Calculated properties

[r2SCAN] trigonal IrCa6O (P-31m): enthalpy of formation = -0.75 eV/atom
[HSE06] rhombohedral CrVTa3N5 (R3m): enthalpy of formation = -0.98 eV/atom
[r2SCAN] tetragonal LaCsSi2O6 (P4/mmm): enthalpy of formation = -2.57 eV/atom
[r2SCAN+rVV10] monoclinic Pt2WS3Se3 (Cm): enthalpy of formation = -0.39 eV/atom
[PBEsol] hexagonal GaAuZr (P63/mmc): enthalpy of formation = -0.64 eV/atom
[PBEsol] rhombohedral NbBaAs2 (R-3m): enthalpy of formation = -0.72 eV/atom
[PET-OMat-S (machine-learned potential)] monoclinic ordered Mg0.5Hg0.5MnS0.5Te1.5 (Pm) (remark: not the ground state): enthalpy of formation = -0.36 eV/atom
[r2SCAN] tetragonal Ni2CoSi6 (I4/mmm): enthalpy of formation = -0.41 eV/atom
[r2SCAN] tetragonal ZnMg3N2O (P4/mmm): enthalpy of formation = -1.26 eV/atom
[PBEsol] cubic NbFeBa2O6 (Fm-3m): enthalpy of formation = -2.64 eV/atom
[r2SCAN] cubic V2LaRbO6 (Fm-3m): enthalpy of formation = -2.85 eV/atom
[HSE06] RhNi3Cu3Al (R3m): enthalpy of formation = -0.04 eV/atom
[r2SCAN] rhombohedral In3ScS6 (R32), R32 order with 38% unlike pairs: enthalpy of formation = -1.09 eV/atom
[BLYP] tetragonal BiTi2Sc2Sb (I4mm) (remark: doubtful: it includes the strain energy of another functional's geometry): enthalpy of formation = -0.43 eV/atom
[LDA] InAlBAs3 (P3m1), P3m1 order with 50% unlike pairs (remark: doubtful: it includes the strain energy of another functional's geometry): enthalpy of formation = 0.00 eV/atom
[PBEsol] RhPt3 (P4/nmm): enthalpy of formation = -0.01 eV/atom
[r2SCAN] CaAu2Si2 (I4/mmm): enthalpy of formation = -0.51 eV/atom
[LDA] orthorhombic ordered Ta0.5Nb0.5W3 (Cmmm) (remark: doubtful: it includes the strain energy of another functional's geometry): enthalpy of formation = -0.06 eV/atom
[PBEsol] tetragonal CuRbGe2 (P42/mmc) (remark: doubtful: it relaxed to a cell whose proportions differ from the given one's by over 8%): enthalpy of formation = 0.54 eV/atom
[BEEF-vdW] Cr2Pd2AgAu3 (Fmmm): enthalpy of formation = -0.02 eV/atom
[r2SCAN-L] tetragonal Co4RhHf5 (P4/mmm) (remark: doubtful: it includes the strain energy of another functional's geometry): enthalpy of formation = -0.44 eV/atom
[OFR2] orthorhombic Ga7P3AsSb3 (Imm2) (remark: doubtful: it includes the strain energy of another functional's geometry): enthalpy of formation = 0.03 eV/atom
[AM05] rhombohedral CdSiBr6 (R-3): enthalpy of formation = -0.65 eV/atom
[PBEsol] orthorhombic Bi3Pd4Fr8Sb (Imm2): enthalpy of formation = -0.21 eV/atom
[r2SCAN] monoclinic ordered Mg0.2Cd0.4Hg0.4Te (Cm): enthalpy of formation = -0.51 eV/atom
[MACE-MPA-0 (machine-learned potential)] monoclinic Ti5Te6Se2 (C2/m): enthalpy of formation = -0.87 eV/atom
[HSE06] rhombohedral Al8Y3Ca (R3m) (remark: doubtful: it includes the strain energy of another functional's geometry): enthalpy of formation = -0.53 eV/atom
[optB88-vdW] triclinic C3H3N7S3 (P-1) (remark: doubtful: it includes the strain energy of another functional's geometry): enthalpy of formation = 0.24 eV/atom
[RPA@r2SCAN] rhombohedral TlKBr2 (R-3m): enthalpy of formation = -1.55 eV/atom
[LDA] monoclinic InAgTe2 (P21): enthalpy of formation = -0.13 eV/atom [observed: InAgTe2 (I-42d): formation enthalpy = -115.1 kJ/mol, or -0.2982 eV/atom (powder, 298 K, solid-state EMF at 420-489 K)]
[r2SCAN-L] tetragonal Ga2Ag6Ca (P4/mmm): enthalpy of formation = -0.16 eV/atom
[LAK] tetragonal AuPt2Sc (P4/mmm): enthalpy of formation = -0.92 eV/atom